DFT results

silver tantalum oxide (Ag2Ta2O7) [Fd-3m] by r2SCAN → shear modulus 64 GPa, Young's modulus (Y) 169 GPa
lanthanum indium selenide (LaInSe) [P4/nmm], (1 1 0) surface by r2SCAN+rVV10 → work function Φ 3.2 eV
Mg2Al2Te2SeS2 [P-3m1] by HSE06 → calculated electronic band gap 2.7 eV
Ni8Cr2O11 [P-1], (-111) surface by r2SCAN+U → γ_surf 1.6 J/m^2
PbCdGeS4 [I-4] by HSE06 with spin-orbit coupling → Eg,dir − Eg (HSE06+SOC) 0.19 eV, Eg(HSE06) − Eg(HSE06+SOC) 0.90 eV
intermetallic BaRhIn [P2_1/c] by r2SCAN+rVV10 → volumetric mass density 6.88 g/cm³, energy relative to the most stable decomposition products 14 meV atom⁻¹, E_coh 4.05 eV/atom, DOS at the Fermi level 0.50 per eV per atom
bismuth tantalum oxide (BiTaO4) [Pnna] by HSE06 → magnetic moment 0.0 μB per atom
KBC6H2 [C2/m] by HSE06 → calculated smallest direct band-gap energy Eg,dir 1.27 eV
ordered Sc0.25Ga0.75N(0 1 0) slab [Cm] by r2SCAN → E_vac − E_VBM 5.1 eV
intermetallic FeNi3 [Cmmm] by r2SCAN → volume per atom 11 Å³/atom [experiment: FeNi3 (Pm-3m): volume = 11.14 Å³/atom (diffraction)]
Rb4Fe16GeTe19 [C2] by r2SCAN → volume per atom 30 Å³/atom
Heusler MgNi2Sn(1 1 0) slab by PET-MAD → ΔE_ads of undissociated CO (relaxed and computed with an ML potential) -1.69 eV